crystal  space group  system  method  remark  result  observed
E-phase TiNiSi  -  -1% biaxial strain in the (001) plane  DFT (LDA)  -  computed E_gap 0.00 eV  -
Sr2HfTiO6  Fm-3m, no. 225  +2.4% biaxial strain in the (111) plane  DFT-PBE  -  a-axis lattice constant 8.163 Å; mass per unit volume 6.083 g/cm3; mean nearest-neighbor separation 2.167 Å; shortest O–X distance (X in the first shell) 1.993 Å; maximum first-shell bond length around oxygen 2.088 Å; εzz (z normal to the (111) plane) -1.620 %  -
tungsten trisulfide  P21/c, no. 14  -  DFT-r2SCAN  -  electron effective mass 0.43 m₀  -
W2IrPt  Pmm2  -  DFT-PBE  -  a-axis lattice constant 2.779 Å; unit cell dimension b 4.491 Å; c lattice constant 4.914 Å; mass per unit volume 20.45 g/cm3; mean nearest-neighbor separation 2.755 Å  -
GaB3N2Sb2  Pmm2, no. 25  -  rVV10  -  formation energy per atom 0.50 eV/atom  -
vanadium(II) bromide  P-3m1, no. 164  -  LDA (VWN)  not the ground state  electron effective mass 0.98 m₀  -
NbTi2VS8  P2/m, no. 10  -  SevenNet-0 (machine-learned potential)  -  Hill-averaged shear modulus GH 35.50 GPa; Young's modulus E in the Hill approximation 83.40 GPa; Voigt-Reuss-Hill Poisson ratio ν_VRH 0.175; longitudinal wave velocity of the polycrystalline aggregate 5.018 km s⁻¹; transverse sound velocity vt of the polycrystalline aggregate 3.150 km s⁻¹; Debye temperature ΘD from the average sound velocity 385.7 K  -
AlTaO4  Pbcn  +1% uniaxial strain along [010]  DFT-PBEsol  -  a-axis lattice constant 4.459 Å; unit cell dimension b 11.41 Å; c lattice constant 4.756 Å; mass per unit volume 7.464 g/cm3; mean nearest-neighbor separation 1.892 Å; shortest Ta–X distance (X in the first shell) 1.922 Å  AlTaO4 (Pbcn): a = 4.473, b = 11.308, c = 4.775 Å (diffraction, on the paper's own axes); unstrained AlTaO4 (alumotantite, Pbcn): density = 7.47 g/cm³
VTiCN  R3m, no. 160  -1% uniaxial strain along [0001]  DFT (LDA)  -  avg. transverse strain εT 0.248 %  -
WC-type niobium nitride  P-6m2, no. 187  -  PET-MAD-S 1.6 (machine-learned potential)  without LO-TO splitting  ω_max(Γ) 514 cm^-1  -
Sc4InN5  R-3m  +2.25% shear strain between [0001] and [1-100]  DFT-PBE  -  computed E_gap 0.42 eV  -
SnSSe  -  nanosheet, +3% biaxial strain in its plane  DFT-PBEsol  -  E_vac − E_VBM 6.38 eV  -
potassium bismuthide  Fm-3m, no. 225  at 2 GPa  DFT-PBE  -  volume per atom 36.5 Å³ per atom  K3Bi (P63/mmc) at ambient pressure: volume = 45.17 Å³/atom (diffraction)
HgAlO2  R-3m, no. 166  at 2 GPa  DFT-PBEsol  -  electronic density of states near the Fermi level (within about 0.2 eV) 0.363 states/eV per atom; average Fermi velocity 3.717 10⁵ m/s  -
Li2FeCoO4  I-4m2, no. 119  -  AM05  -  magnetic moment 0.45 Bohr magnetons per atom  -
LiAgGa2S4  I-42m, no. 121  +1.2% biaxial strain in the (001) plane  DFT-PBEsol  -  εzz (z normal to the (001) plane) -1.343 %  -
Mg4Ir10CoNiB4  P4/m, no. 83  -1.2% biaxial strain in the (001) plane  DFT-PBEsol  -  magnetic moment 0.11 Bohr magnetons per atom  -
ZrPtNi2Si4  Pm  -  SCAN  -  electronic density of states near the Fermi level (within about 0.2 eV) 0.376 states/eV per atom  -
L12 titanium trialuminide  Pm-3m, no. 221  -  DFT-PBE  doubtful: it includes the strain energy of another functional's geometry  energy per atom referenced to the C2/m structure -215.3 meV per atom  -
LiCaMg2  P4/mmm, no. 123  +1.2% biaxial strain in the (001) plane  DFT-PBE  -  minimum optical phonon frequency ω_min at the Γ point (imaginary modes negative) 141.4 cm^-1  -
Pb3TeO6  Cmcm, no. 63  -  r2SCAN+rVV10  -  volume per atom 20.0 Å³ per atom  -
Ga3AlPSb3  Cm, no. 8  +2.4% shear strain between [100] and [010]  DFT-PBE  -  mean nearest-neighbor separation 2.537 Å; shortest Al–X distance (X in the first shell) 2.416 Å; maximum first-shell bond length around aluminum 2.704 Å  -
GeBr4  P-43m  +4.5% biaxial strain in the (001) plane  HSE06@PBE  -  computed E_gap 3.69 eV  -
TiSiO4  P2  +2.4% biaxial strain in the (001) plane  rigid-ion Morse (force field)  -  total energy per atom referenced to zero strain 2.233 meV per atom; average in-plane stress (tensile positive) 0.978 GPa  -
Rh3CoO6  Amm2  -  PBE+U  -  formation energy per atom -1.20 eV/atom  -
zinc-blende CdTe  F-43m  -  r2SCAN+rVV10  doubtful: it includes the strain energy of another functional's geometry  energy relative to wurtzite -3.11 meV per atom  -
In2Ga2Sb3P  R3m  +4.5% uniaxial strain along [11-20]  DFT-PBE  -  volume per atom 31.3 Å³ per atom  -
Li2Sr2Mg2O5  P-3m1, no. 164  -  HSE06@PBE  -  computed E_gap 5.03 eV  -
Co4HfNbSi4  Cmmm, no. 65  +1.6% biaxial strain in the (010) plane  DFT-PBE  -  electronic density of states near the Fermi level (within about 0.2 eV) 0.578 states/eV per atom; total energy per atom referenced to zero strain 7.048 meV per atom; average in-plane stress (tensile positive) 5.212 GPa  -
ZrSn3O8  P2, no. 3  -  SevenNet-l3i5+D3(BJ) (machine-learned potential)  -  volume per atom 12.3 Å³ per atom  -
gadolinium nitride  Fm-3m, no. 225  -1% biaxial strain in the (110) plane  DFT-PBE  -  magnetic moment 3.50 Bohr magnetons per atom  unstrained GdN (Fm-3m): saturation moment per atom = 3.3 μB (0 K)
Pb2CuTeO6  Fm-3m, no. 225  -  MACE-MPA-0 (machine-learned potential)  doubtful: it relaxed to a cell whose proportions differ from the given one's by over 8%; without LO-TO splitting  ω_max(Γ) 643 cm^-1  -